{"formula": "monoclinic BaHBr2", "sg": "Pm", "xc": "vdW-DF2", "calculated band gap [eV]": 4.28}
{"formula": "orthorhombic calcium zirconium trioxide (CaZrO3)", "sg": "Cmcm", "case": "(010)-oriented surface, 5.2 Å thick", "xc": "HISS", "calculated band gap [eV]": 3.34}
{"formula": "monoclinic MgPb4Se5", "sg": "C2/m", "xc": "HSE06 hybrid DFT", "calculated band gap [eV]": 1.05}
{"formula": "monoclinic ordered SnGe0.5Si1.5N4", "sg": "Cc", "xc": "DFT (PBEsol)", "calculated band gap [eV]": 1.97}
{"formula": "hexagonal CoAl3 (0001) surface", "sg": "P63/mmc", "case": "11.2 Å thick", "xc": "HSE06 hybrid DFT", "calculated band gap [eV]": 0.00}
{"formula": "cubic MgTaRuIr (110) surface", "sg": "F-43m", "case": "11.0 Å thick", "xc": "HISS", "calculated band gap [eV]": 0.00}
{"formula": "tetragonal ordered Cd0.2Hg0.8S0.4Se0.6 (100) surface", "sg": "I-4m2", "case": "6.4 Å thick", "xc": "DFT (PBEsol)", "calculated band gap [eV]": 0.70}
{"formula": "ScPt2In", "case": "(110) film, about 7 Å thick, with Al for the outermost In", "xc": "DFT (PBEsol)", "calculated band gap [eV]": 0.00}
{"formula": "orthorhombic BaBF5", "sg": "Amm2", "xc": "HSE06 hybrid DFT", "calculated band gap [eV]": 9.22}
{"formula": "tetragonal Sr2Cu2CoO2S2 (100) surface", "sg": "I4/mmm", "case": "7.6 Å thick", "xc": "HSE12", "remark": "doubtful", "calculated band gap [eV]": 1.84}
{"formula": "CaAg2In", "case": "(10-10) thin film, slab thickness of about 8 Å, indexed in the ordered cell, Ag atoms nearest the surface replaced with Cd", "xc": "HISS", "calculated band gap [eV]": 0.00}
{"formula": "orthorhombic Ba2CuSi3", "sg": "Fmmm", "xc": "HSE06 hybrid DFT", "calculated band gap [eV]": 0.00}
{"formula": "MgCdSeTe", "sg": "R3m", "case": "(11-20) surface, 4.4 Å film", "xc": "GW (G₀W₀@PBEsol)", "calculated band gap [eV]": 4.44}
{"formula": "trigonal HgZn2S2Se (11-20) surface", "sg": "P3m1", "case": "4.0 Å thick", "xc": "HISS+SOC", "calculated band gap [eV]": 3.37}
{"formula": "YRuSb2", "sg": "P4/nmm", "case": "(101) surface, 11.8 Å film", "xc": "HSE06 hybrid DFT", "calculated band gap [eV]": 0.00}
{"formula": "tetragonal lithium aluminum diselenide (LiAlSe2)", "sg": "I-42d", "xc": "PBEsol0", "calculated band gap [eV]": 4.55, "observed": "LiAlSe2 (Pna21): band gap = 3.6 eV (powder, optical band gap)"}
{"formula": "V8Cr", "sg": "I4/mmm", "case": "(100) surface, 13.3 Å film", "xc": "DFT (PBEsol)", "calculated band gap [eV]": 0.00}
{"formula": "tetragonal Sc2NiAg", "sg": "P4/mmm", "xc": "DFT (PBEsol)", "calculated band gap [eV]": 0.00}
{"formula": "hexagonal dilithium carbonate (Li2CO3)", "sg": "P63/mmc", "xc": "GW (G₀W₀@HSE06)", "calculated band gap [eV]": 7.05, "observed": "Li2CO3 (C2/c): optical gap = 7.5 eV (roughly, between 7.1 and 7.6 eV by the onset's assumed shape, at 295 K, by reflection electron energy loss spectroscopy)"}
{"formula": "KO3Br", "sg": "R3m", "case": "(11-20) surface, 5.9 Å film", "xc": "DFT (PBEsol)", "calculated band gap [eV]": 4.40}
{"formula": "tetragonal ordered Ta0.5Nb2.5W", "sg": "I4/mmm", "xc": "WC", "calculated band gap [eV]": 0.00}
{"formula": "monoclinic ordered TaSe1.75S0.25", "sg": "Cm", "xc": "HSE06+D3(BJ)", "calculated band gap [eV]": 0.00}
{"formula": "C14 TiCr2", "sg": "P63/mmc", "case": "(10-10) surface, 8.4 Å film", "xc": "r2SCAN meta-GGA", "calculated band gap [eV]": 0.00}
{"formula": "rhombohedral CoCu (10-11) surface", "sg": "R-3m", "case": "6.4 Å thick", "xc": "HISS", "calculated band gap [eV]": 0.00}